Computed values

As measured, MgZn2 (P63/mmc) has a volume of 16.23 Å³/atom (diffraction). With PBEsol, we obtain for C15 MgZn2 (space group Fd-3m) a cell volume per atom of 15.9 Å³ per atom.

With r2SCAN, we obtain for Mg$_{6}$LuSc (space group P$\bar{6}$m2, no. 187) (+1.8% shear strain between [11-20] and [0001]) a computed bandgap of 0.00 eV.